{"compound": "Heusler TiCo₂Sn", "method": "r2SCAN meta-GGA", "⟨v_F⟩ [10⁵ m/s]": 4.448, "maximum atom-resolved spin moment [Bohr magnetons]": 1.239, "lab value": "ordered moment 1.03 μB (for Co, Moment per Co)"}
{"compound": "MgZnSe2", "space_group": "P3m1", "method": "rSCAN", "volume [Å^3/atom]": 24}
{"compound": "C", "space_group": "#206", "system": "(110) in-plane biaxial strain of -1.2%", "method": "DFT-LDA", "calculated band gap E_g [eV]": 2.4, "lab value": "unstrained C (diamond, Fd-3m): band gap 5.5 eV"}
{"compound": "HfTi₃Si₃Ge", "space_group": "#6", "method": "optB86b-vdW", "calculated band gap E_g [eV]": 0.0}
{"compound": "Ga₃NPSb", "space_group": "#156", "method": "DFT (PBEsol)", "calculated band gap E_g [eV]": 0.0}
{"compound": "TiCoAl₂", "space_group": "#160", "method": "EAM (force field)", "remark": "doubtful: it relaxed to a cell whose proportions differ from the given one's by over 8%", "elastic stiffness constant C44 [GPa]": 32.40, "ν_H": 0.316, "polycrystalline P-wave velocity [km/s]": 5.742, "isotropic aggregate V_S [km/s]": 2.978, "Debye temperature (elastic) [K]": 397.8}
{"compound": "W₂S₃Se", "system": "nanosheet, +1% in-plane biaxial strain", "method": "DFT-LDA", "conduction-band effective mass [mₑ]": 0.27}
{"compound": "Sc2O3", "space_group": "C2/m", "system": "-1.2% uniaxial strain along [001]", "method": "PET-OMat-S (machine-learned potential)", "volume [Å^3/atom]": 12, "lab value": "unstrained Sc2O3 (Ia-3): volume 11.96 Å³/atom (diffraction)"}
{"compound": "RuWO₅", "space_group": "#38", "system": "[010]–[001] shear strain: +3.38%", "method": "DFT (PBEsol)", "density of electronic states g(E) within roughly 0.2 eV on either side of the Fermi level [states/eV per atom]": 0.245, "energy difference ΔE with respect to the unstrained lattice [meV/atom]": 1.402, "shear stress component [GPa]": 1.027}
{"compound": "CrRu₂Al", "space_group": "#225", "system": "lattice parameters set to CrFe₂Al values", "method": "DFT-LDA", "net magnetization [Bohr magnetons per atom]": 0.1}
{"compound": "SrAg₄AsSb", "space_group": "#160", "method": "PBE+D4", "volume [Å^3/atom]": 22}
{"compound": "cubic BaFeO₃", "system": "in the ferromagnetic phase", "method": "WC", "net magnetization [Bohr magnetons per atom]": 0.7, "lab value": "BaFeO3 (cubic perovskite, Pm-3m): saturation moment per atom 0.7 μB (powder, in a saturating field, magnetisation)"}
{"compound": "TiAlO₃", "space_group": "#161", "method": "DFT-LDA", "density of electronic states g(E) within roughly 0.2 eV on either side of the Fermi level [states/eV per atom]": 0.486, "degree of spin polarisation around E_F [%]": 97.49, "maximum atom-resolved spin moment [Bohr magnetons]": 1.022}
{"compound": "Ag2CuSn", "space_group": "Pmm2", "system": "+1.6% biaxial strain in the (001) plane, other dimensions held", "method": "DFT (PBEsol)", "mean nearest-neighbor separation [Å]": 2.837, "minimum distance from Sn to its nearest neighbors [Å]": 2.822, "longest Sn bond length in the first coordination shell [Å]": 2.997}
{"compound": "K₃As₅O₉", "space_group": "#157", "method": "MACE-MPA-0 (machine-learned potential)", "remark": "doubtful: the cell is unstable against strain in DFT", "elastic stiffness constant C11 [GPa]": 23.64, "elastic stiffness constant C12 [GPa]": 19.46, "elastic stiffness constant C13 [GPa]": 4.55, "elastic stiffness constant C33 [GPa]": 23.89, "elastic stiffness constant C44 [GPa]": -1.39}
{"compound": "Sc2AlN3", "space_group": "R3", "method": "DFT (PBEsol)", "mass per unit volume [g cm⁻³]": 3.605, "mean nearest-neighbor separation [Å]": 2.007, "lattice parameter a [Å]": 6.146, "c [Å]": 13.43, "mean bond length between the Sc site and its 4 nearest neighbours [Å]": 2.109}